Computed values

At the r2SCAN level, Ti3FeRh2 in P4/mmm (in the Zr3FeRh2 lattice) (remark: doubtful) shows a density of states within about 0.2 eV of the Fermi level of 0.977 states/eV per atom, a spin polarisation near the Fermi level of 1.77 % and a largest spin moment on one atom of 2.685 μB.
At the HSE06 level, KAgHfF6 in P312 shows a volume of 19.2 Å³/atom.
At the r2SCAN level, Ti3Au in Cmcm (on the lattice of Ti3Rh) shows a density of states within about 0.2 eV of the Fermi level of 1.013 states/eV per atom.
According to LDA, Bi2Sb2S3Te3 in R-3m (+4.5% shear deformation between [1-100] and [0001]) has an energy relative to the unstrained cell of 6.509 meV/atom and a shear stress of 1.697 GPa.
At the HSE06 level, Hf4CN2 in I4/mmm shows a formation energy of -1.34 eV/atom.
According to HISS, Ga2Al2AsP2Sb in Cmm2 has a bulk modulus of 81 GPa.
At the PET-OMAD-S (machine-learned potential) level, NaLiCs2S2 in C2/m shows a shear modulus (Hill average) of 5.58 GPa, a Young's modulus (Hill average) of 14.99 GPa, a Poisson's ratio (Hill average) of 0.343, a longitudinal speed of sound in a polycrystal of 2.754 km/s, a transverse speed of sound in a polycrystal of 1.346 km/s and an elastic Debye temperature of 141.3 K.
At the GAM level, RbFeS2 in C2/c shows a largest spin moment on one atom of 3.279 μB. Experimentally, it has an ordered moment of 1.83 μB (for Fe, ordered moment quoted from Bronger and co-workers).
According to DD-r2SCANH, ordered Hf0.75Ti0.25O2 in P-43m has a calculated band gap of 5.79 eV.
At the DSH level, TiGeO4 in Cmmm (+1.5% [001] uniaxial strain) shows a calculated band gap of 3.68 eV.
At the r2SCAN level, strontium orthogermanate (Sr2GeO4) in I4/mmm ((001) in-plane biaxial strain of +0.5%) shows a strain normal to the (001) plane of -0.332 %.
According to PET-OMAD-S (machine-learned potential), PdTe3Se2 in P2/m has a formation energy of -0.18 eV/atom.